First-principles data

crystal & symmetry & case & experimental value & functional & remark & result \\
\hline
monoclinic Ge$_{2}$BiSbTeSe$_{4}$ & Cm, No. 8 & -3.6% (100) biaxial strain, out-of-plane dimension fixed & - & PBEsol & - & direction-averaged in-plane stress σ$_{ip}$ (positive for tension) -5.757 GPa \\
orthorhombic KBSi$_{2}$O$_{6}$ & P2$_{1}$2$_{1}$2$_{1}$, No. 19 & - & volume 12.23 Å³/atom (diffraction) & r2SCAN & - & cell volume per atom 12.2 Å³/atom \\
trigonal Sn$_{2}$CuAu & P-3m1, No. 164 & -3% uniaxial deformation along [0001] & - & LDA (VWN) & - & mean density of states in a window of roughly ±0.2 eV centred on E$_{F}$ 0.319 states/eV per atom; mean carrier speed at the Fermi energy 11.44 10⁵ m/s \\
orthorhombic ordered Pd$_{2}$Ge$_{0.75}$Si$_{0.25}$ & Pmm2, No. 25 & at 16 GPa & - & WC & - & mean density of states in a window of roughly ±0.4 eV centred on E$_{F}$ 0.418 states/eV per atom \\
AlBN2 & Pmmn & - & - & r²SCAN+rVV10 & - & calculated VBM–CBM gap 3.93 eV \\
β′-AgZn & Pm-3m & -2.25% biaxial strain in the (001) plane, other dimensions held & - & LAK & doubtful & E$_{strain}$ 10.82 meV atom⁻¹ \\
cubic CuIr & Pm-3m, No. 221 & - & - & BLYP & doubtful: it includes the strain energy of another functional's geometry & energy relative to the P-1 phase -82.79 meV atom⁻¹ \\
orthorhombic Ni$_{2}$Hf$_{3}$Si$_{3}$ & Cmcm, No. 63 & - & - & r2SCAN & - & mean density of states in a window of roughly ±0.4 eV centred on E$_{F}$ 0.441 states/eV per atom \\
AlCaLiF$_{6}$ (LiCAF) & - & - & volume 11.63 Å³/atom (diffraction) & PET-OMat-S (machine-learned potential) & - & cell volume per atom 12.1 Å³/atom \\
CsCl-type RhY & - & - & - & PBE & without LO-TO splitting & top zone-centre optical mode 136 1/cm \\
hexagonal NbW$_{3}$S$_{8}$ & P-6m2, No. 187 & +3% (0001) biaxial strain, out-of-plane dimension fixed & - & LDA+SOC & doubtful & mean density of states in a window of roughly ±0.4 eV centred on E$_{F}$ 0.193 states/eV per atom \\
HP3-SiS$_{2}$ & - & - & - & HSE06 & - & calculated VBM–CBM gap 3.90 eV \\